formula, symmetry, case, functional, remark, result, lab value
ScKH₂F₂, R3m, -, rev-vdW-DF2, -, density 2.503 g/cm³; mean distance to the nearest neighbour 2.147 Å; lattice constant a 3.729 Å; lattice constant c 20.50 Å; mean distance from the K site to its 3 nearest neighbours 2.571 Å, -
PbHfSb2S2, P4mm, -, LAK, doubtful, density of states within about 0.2 eV of the Fermi level 0.019 states/eV per atom, -
BaPbTi₂O₆, Pmm2, "biaxial ε∥ = +1.6%, (010) plane", PBEsol, -, lattice constant a 3.997 Å; lattice constant b 7.774 Å; lattice constant c 4.156 Å; density 6.896 g/cm³; mean distance to the nearest neighbour 2.039 Å; shortest distance from Pb to its first shell of neighbours 2.501 Å, -
FeCoB₂, I-4m2, "under biaxial strain of -2.25% in the (001) plane, other dimensions fixed", LDA, -, density of states within about 0.2 eV of the Fermi level 0.610 states/eV per atom; spin polarisation near the Fermi level -39.46 %; largest spin moment on one atom 1.338 μB, -
TaWC₂, P4/mmm, "under biaxial strain of +3.6% in the (100) plane, other dimensions fixed", CHGNet 0.3.0 (machine-learned potential), -, "energy relative to the unstrained cell 43.97 meV/atom; mean in-plane stress, positive in tension 17.50 GPa", -
Ag6NAs, P-6m2, -, LDA (VWN), -, density of states within about 0.2 eV of the Fermi level 0.414 states/eV per atom, -
Li₃AlAs₂Mo₂O₁₄, P-1, -, PBE, -, lattice constant a 5.258 Å; lattice constant b 5.483 Å; lattice constant c 9.589 Å; density 3.992 g/cm³; mean distance to the nearest neighbour 1.800 Å, "a = 5.213, b = 5.426, c = 9.474 Å (single crystal, 298 K, single-crystal X-ray diffraction, on the paper's own axes)"
B2 CoFe, Pm-3m, -1% uniaxial strain along [110], MEAM (force field), -, volume 12 Å³/atom, unstrained CoFe (Pm-3m): volume = 11.66 Å³/atom (diffraction)
Ga2AlPAs2, I-4m2, +1.5% uniaxial strain along [100], PBE0@PBE, -, calculated band gap 2.6 eV, -
Mg₇PbSe₆Te₂, Amm2, +2.4% [001] uniaxial strain, HSE06@PBE, -, calculated smallest direct gap 2.592 eV, -
ZrSnCl8, P2, -, PBE+D3(BJ), doubtful, mean electron mass 3.69 m_e, -
PbBi₂SnO₆, R3, -, MACE-MPA-0 (machine-learned potential), -, elastic constant C11 103.9 GPa; elastic constant C12 113.2 GPa; elastic constant C13 59.30 GPa; elastic constant C33 78.94 GPa; elastic constant C44 18.59 GPa, -
GaB5N3P3, P3m1, at 1.5 GPa, r2SCAN+rVV10, -, density of states within about 0.4 eV of the Fermi level 0.092 states/eV per atom, -
Tl3SbS3, R3m, -, PBEsol, -, hole mass (harmonic mean over directions) 0.336 m_e, "hole mass = 0.196 m_e (light holes, 10 K, from exciton line shapes in wavelength-modulated reflection)"
HfZrSn₂Se₈, C2, "biaxial ε∥ = -3%, (010) plane", PBEsol, -, lattice constant a 7.910 Å; lattice constant b 11.22 Å; lattice constant c 7.912 Å; density 5.386 g/cm³; mean distance to the nearest neighbour 2.529 Å; shortest distance from Sn to its first shell of neighbours 2.552 Å, -
Hf₂TiO₆, Immm, under 2 GPa, r2SCAN0, -, calculated band gap 4.3 eV, -
B1 KF, -, "under uniaxial strain of +1.5% in the [111] direction, other dimensions fixed", HSE06@PBE, -, calculated band gap 8.3 eV, unstrained KF (Fm-3m): band gap = 11.0 eV
TaNb₃C₂N₂, R-3m, "biaxial ε∥ = -0.8%, (0001) plane", PBE, -, strain normal to the (0001) plane 0.722 %, -
AgPbN, P6₃mc, using the AgSnN cell parameters, PBEsol, -, calculated band gap 0.0 eV, -
D022 Pd₃Ta, I4/mmm, -, EAM (force field), without LO-TO splitting, top optical phonon 188 cm-1, -
Ta₂MoLi, Fm-3m, -, PET-OMAD-S (machine-learned potential), -, shear modulus (Hill average) 55.67 GPa; Young's modulus (Hill average) 150.4 GPa; elastic constant C11 220.1 GPa; elastic constant C12 142.4 GPa; elastic constant C44 70.88 GPa; Poisson's ratio (Hill average) 0.351, -
LiIrAl2, Fm-3m, -, PBEsol, -, elastic Debye temperature 411.0 K, -
Mg₁₄WGa, Amm2, -, PBE+D3(BJ)-ATM, doubtful: it includes the strain energy of another functional's geometry, energy of formation 0.1 eV/atom, -
beta-Si₃N₄, -, "biaxial ε∥ = +0.8%, (11-20) plane", PBEsol, -, volume 11 Å³/atom, "unstrained Si3N4 (P63/m): volume = 10.39 Å³/atom (150 K, diffraction)"